rutile-type IrO<sub>2</sub>; SevenNet-0 (machine-learned potential); V/N 11.0 Å3/atom; vs experiment: volume 10.68 Å³/atom (diffraction)
MoReS<sub>4</sub>, two-dimensional structure, +1% in-plane biaxial strain; LDA (remark: without LO-TO splitting); highest optical phonon frequency at Γ 421 cm-1
hexagonal WReSe₄ in P6̄m2; r²SCAN+rVV10; magnetic moment 0.16 Bohr magnetons per atom
inverse Heusler AlCoMn<sub>2</sub>, ε<sub>biax</sub> = +2.4% in the (001) plane; PBE0 (remark: doubtful); largest local spin magnetic moment μ<sub>spin</sub> 3.776 Bohr magnetons
Pb<sub>3</sub>SnTe<sub>4</sub> in P4/mmm, ε<sub>biax</sub> = +2.4% in the (001) plane; PET-OMAD-S (machine-learned potential); elastic strain energy 12.72 meV/atom; mean in-plane normal stress in the tension-positive convention 2.411 GPa
B2 MgSc in Pm-3m, +2% uniaxial strain along [110], other dimensions held; r2SCAN (remark: without LO-TO splitting); highest optical phonon frequency at Γ 271 cm-1
Fe<sub>2</sub>O<sub>5</sub>Ti in Cmcm, ε<sub>biax</sub> = +3% in the (100) plane; PBE+U; computed E<sub>gap</sub> 2.23 eV; vs experiment: unstrained Fe2O5Ti (pseudobrookite, Cmcm): band gap 2.3 eV
ordered CuTa<sub>0.5</sub>Nb<sub>0.5</sub>O<sub>3</sub> in R3; PBE; computed direct band gap 0.541 eV
zinc-blende HfC in F-43m; GW (G₀W₀@PBE) (remark: doubtful: the step to a band edge, which was taken from another method's bands, may not hold here); computed E<sub>gap</sub> 0.60 eV
Cr3Ga in Pm-3n; PBE; density of states within about 0.2 eV of the Fermi energy 0.700 states/eV per atom
CaO<sub>8</sub>Ta<sub>2</sub>Zr in C2, ε<sub>biax</sub> = -1% in the (100) plane; PBEsol; longest Zr bond length in the first coordination shell 2.359 Å; strain component in the direction normal to (100) 0.675 %
HMnO<sub>2</sub> in Cmcm; r2SCAN; V/N 8.7 Å3/atom; vs experiment: HMnO2 (Pnma): volume 8.72 Å³/atom (diffraction)